| Formula | Space group | Case | Functional | Result | experiment |
|---|---|---|---|---|---|
| Y6AlC2Pb | P4/mmm, No. 123 | -1% (001) biaxial strain | LDA | cell length a 4.755 Å; unit-cell edge length c 9.642 Å; volumetric mass density 6.031 g/cm^3; ⟨d_NN⟩ 2.580 Å; shortest bond length from Y to its first coordination sphere 2.378 Å; longest Y–X distance (X = first-shell neighbor) 2.419 Å | - |
| SnSi5C6 | Pm, No. 6 | -1.5% (001) biaxial strain | GGA-PBEsol | cell length a 5.401 Å; b lattice parameter 3.114 Å; unit-cell edge length c 7.783 Å; volumetric mass density 4.201 g/cm^3; ⟨d_NN⟩ 1.887 Å; shortest bond length from C to its first coordination sphere 1.821 Å | - |
| CoMnP | P-62m, No. 189 | uniaxially strained by +0.75% along [1-100] | GGA-PBEsol | cell length a 5.798 Å; unit-cell edge length c 3.381 Å; volumetric mass density 7.367 g/cm^3; ⟨d_NN⟩ 2.246 Å; shortest bond length from Co to its first coordination sphere 2.182 Å; longest Co–X distance (X = first-shell neighbor) 2.247 Å | - |
| LaYTi2O6 | P4/mmm | at 3 GPa | GGA-PBEsol | cell length a 5.458 Å; unit-cell edge length c 3.848 Å; volumetric mass density 6.077 g/cm^3; ⟨d_NN⟩ 2.085 Å; shortest bond length from O to its first coordination sphere 1.924 Å; longest O–X distance (X = first-shell neighbor) 1.930 Å | - |
| CaMg2Sb2 | P-3m1, No. 164 | - | GGA-PBEsol | cell length a 4.642 Å; unit-cell edge length c 7.463 Å; volumetric mass density 3.960 g/cm^3; ⟨d_NN⟩ 2.920 Å; shortest bond length from Mg to its first coordination sphere 2.843 Å; longest Mg–X distance (X = first-shell neighbor) 2.913 Å | a = 4.66, c = 7.58 Å (Al2CaSi2 type, X-ray diffraction), density = 3.95 g/cm³ (Al2CaSi2 type, direct density measurement) |
| MgCdSn2O6 | R3, No. 146 | - | GGA-PBE | cell length a 5.455 Å; unit-cell edge length c 14.65 Å; volumetric mass density 6.205 g/cm^3; ⟨d_NN⟩ 2.094 Å; shortest bond length from Mg to its first coordination sphere 2.105 Å; longest Mg–X distance (X = first-shell neighbor) 2.233 Å | - |
| Ge2SbGaTe5 | P3m1, No. 156 | - | rev-vdW-DF2 | cell length a 4.196 Å; unit-cell edge length c 16.72 Å; volumetric mass density 6.351 g/cm^3; ⟨d_NN⟩ 2.927 Å; shortest bond length from Ge to its first coordination sphere 2.931 Å; longest Ge–X distance (X = first-shell neighbor) 3.001 Å | - |
| orthorhombic tridymite (SiO2) | C2221 | - | GGA-PBEsol | cell length a 5.001 Å; b lattice parameter 8.879 Å; unit-cell edge length c 8.312 Å; volumetric mass density 2.163 g/cm^3; ⟨d_NN⟩ 1.615 Å; shortest bond length from Si to its first coordination sphere 1.610 Å | a = 5.034, b = 8.755, c = 8.212 Å (diffraction, on the paper's own axes), density = 2.26 g/cm³ (α-tridymite, natural mineral) |
| Gd2FeRh5C2 | P4/mbm, No. 127 | - | PBE+U | cell length a 9.405 Å; unit-cell edge length c 3.231 Å | - |
| Zn3Pt3Si2 | Pmmm, No. 47 | - | GGA-PBEsol | cell length a 3.917 Å; b lattice parameter 3.989 Å; unit-cell edge length c 7.147 Å; volumetric mass density 12.46 g/cm^3; ⟨d_NN⟩ 2.632 Å; shortest bond length from Si to its first coordination sphere 2.613 Å | - |
| LiZrAu2 | Fm-3m, No. 225 | at a pressure of 2 GPa | GGA-PBEsol | cell length a 6.489 Å; volumetric mass density 11.96 g/cm^3; ⟨d_NN⟩ 2.810 Å | - |
| Ru3NiSi4 | Pm | -3.6% biaxial strain in the (100) plane | GGA-PBEsol | cell length a 5.818 Å; b lattice parameter 2.847 Å; unit-cell edge length c 6.012 Å; volumetric mass density 7.909 g/cm^3; ⟨d_NN⟩ 2.364 Å; shortest bond length from Ru to its first coordination sphere 2.377 Å | - |
| CsAuTe | Pmma | -2.4% biaxial strain in the (001) plane | GGA-PBEsol | cell length a 5.781 Å; b lattice parameter 5.259 Å; unit-cell edge length c 7.420 Å; volumetric mass density 6.734 g/cm^3; ⟨d_NN⟩ 2.982 Å; shortest bond length from Au to its first coordination sphere 2.620 Å | CsAuTe (Pmma): a = 6.211, b = 5.327, c = 7.172 Å (diffraction, on the paper's own axes) |
| K4AgAuBi2 | C2/m | -0.5% biaxial strain in the (100) plane | r²SCAN | cell length a 8.252 Å; b lattice parameter 10.61 Å; unit-cell edge length c 6.437 Å; volumetric mass density 5.182 g/cm^3; ⟨d_NN⟩ 3.184 Å; shortest bond length from Au to its first coordination sphere 2.763 Å | - |
| Hf4AlN3 | P63/mmc | -1% biaxial strain in the (0001) plane | GGA-PBEsol | cell length a 3.133 Å; unit-cell edge length c 24.78 Å; volumetric mass density 12.34 g/cm^3; ⟨d_NN⟩ 2.305 Å; shortest bond length from Hf to its first coordination sphere 2.206 Å; longest Hf–X distance (X = first-shell neighbor) 2.258 Å | - |
| RbZn4As3 | P4/mmm, No. 123 | - | GGA-PBEsol | cell length a 4.129 Å; unit-cell edge length c 10.21 Å; volumetric mass density 5.452 g/cm^3; ⟨d_NN⟩ 2.643 Å; shortest bond length from Zn to its first coordination sphere 2.487 Å; longest Zn–X distance (X = first-shell neighbor) 3.225 Å | a = 4.171, c = 10.355 Å (200 K, diffraction) |
| Ba2AuSbS4 | Pmmm, No. 47 | - | GGA-PBEsol | cell length a 4.171 Å; b lattice parameter 5.373 Å; volumetric mass density 5.404 g/cm^3; ⟨d_NN⟩ 2.731 Å; shortest bond length from Ba to its first coordination sphere 2.868 Å; longest Ba–X distance (X = first-shell neighbor) 3.408 Å | - |
| In3Ga2AlN6 | Cm | -0.5% uniaxial strain along [001] | GGA-PBE | cell length a 12.46 Å; b lattice parameter 3.374 Å; unit-cell edge length c 8.034 Å; volumetric mass density 6.055 g/cm^3; ⟨d_NN⟩ 2.014 Å; shortest bond length from N to its first coordination sphere 1.905 Å | - |
| trigonal antimony triiodide | - | at a pressure of 4 GPa | PBE+D3(BJ) | cell length a 7.018 Å; unit-cell edge length c 19.17 Å; volumetric mass density 6.124 g/cm^3; ⟨d_NN⟩ 2.970 Å; shortest bond length from I to its first coordination sphere 2.970 Å; longest I–X distance (X = first-shell neighbor) 2.981 Å | SbI3 (BiI3 type, R-3) at ambient pressure: a = 7.48 Å; SbI3 (rhombohedral, R-3) at ambient pressure: density = 4.92 g/cm³ (298 K) |
| ScInN2 | C2/m, No. 12 | -2% (001) biaxial strain | GGA-PBEsol | cell length a 13.82 Å; b lattice parameter 3.183 Å; unit-cell edge length c 6.487 Å; volumetric mass density 6.737 g/cm^3; ⟨d_NN⟩ 2.221 Å; shortest bond length from In to its first coordination sphere 2.238 Å | - |
| Hg4Cr2As3I3 | Pm, No. 6 | -1.5% (100) biaxial strain | GGA-PBEsol | cell length a 7.741 Å; b lattice parameter 4.450 Å; unit-cell edge length c 10.36 Å; volumetric mass density 7.037 g/cm^3; ⟨d_NN⟩ 2.568 Å; shortest bond length from Hg to its first coordination sphere 2.511 Å | - |
| InCo3BiS2 | R-3m, No. 166 | -1.5% (0001) biaxial strain | GGA-PBEsol | cell length a 5.268 Å; unit-cell edge length c 13.35 Å; volumetric mass density 8.770 g/cm^3; ⟨d_NN⟩ 2.296 Å; shortest bond length from In to its first coordination sphere 2.695 Å; longest In–X distance (X = first-shell neighbor) 2.695 Å | - |
| Au2NaClBr2 | P3m1, No. 156 | - | GGA-PBE | cell length a 4.230 Å; unit-cell edge length c 9.500 Å; volumetric mass density 6.906 g/cm^3; ⟨d_NN⟩ 2.804 Å; shortest bond length from Au to its first coordination sphere 2.794 Å; longest Au–X distance (X = first-shell neighbor) 2.981 Å | - |
| CaPtGa | Pnma, No. 62 | uniaxially strained by -1% along [100] | r²SCAN | cell length a 7.022 Å; b lattice parameter 4.433 Å; unit-cell edge length c 7.604 Å; volumetric mass density 8.556 g/cm^3; ⟨d_NN⟩ 2.720 Å; shortest bond length from Pt to its first coordination sphere 2.596 Å | CaPtGa (Pnma): a = 7.184, b = 4.429, c = 7.595 Å (diffraction, on the paper's own axes) |